With DFT-PBEsol, we obtain for LiSbOTe (space group R3m) an average volume per atom of 19.0 Å3/atom.

Calculations on BaHF (space group F-43m) with LAK yield an average volume per atom of 20.9 Å3/atom.

Calculations on In2NP (space group R-3m) with rev-vdW-DF2 yield an average volume per atom of 17.2 Å3/atom.

With PET-MAD-S 1.6+D3(BJ) (machine-learned potential), we obtain for HfZrSe4 (space group P-4m2) an average volume per atom of 23.9 Å3/atom.

With vdW-DF2, we obtain for GeSiO4 (space group Cmmm) (+1.6% (001) biaxial strain) an average volume per atom of 9.7 Å3/atom.

Calculations on Co2NiSi6 (space group P-3m1) (-1% (0001) biaxial strain) with PET-OMAD-S (machine-learned potential) yield an average volume per atom of 12.5 Å3/atom.

Experimentally, ZnGeN2 (Pna21) at ambient pressure has a volume of 11.40 Å³/atom (diffraction). With DFT (LDA), we obtain for ZnGeN2 (space group P-6m2) (under 8 GPa pressure) an average volume per atom of 11.5 Å3/atom.

When ZrH (P42/mmc) at ambient pressure is measured, the volume is 13.01 Å³/atom (diffraction). With DFT (LDA), we obtain for gamma-ZrH (under 3 GPa pressure) an average volume per atom of 12.1 Å3/atom.

With DFT-PBEsol, we obtain for Sr4MoFe3O12 (space group P4/mmm) (+3% uniaxial deformation along [100]) an average volume per atom of 11.6 Å3/atom.

Calculations on HgSiN2 (space group P3m1) (-2.4% (11-20) biaxial strain) with DFT-PBE yield an average volume per atom of 12.4 Å3/atom.

With rigid-ion Morse (force field), we obtain for BaSrTi2O6 (space group Pmm2) (+0.8% uniaxial deformation along [001]) (remark: doubtful) an average volume per atom of 12.5 Å3/atom.

Calculations on TaNbP2 (space group C2) (+0.5% (010) biaxial strain) with DFT-PBE yield an average volume per atom of 16.0 Å3/atom.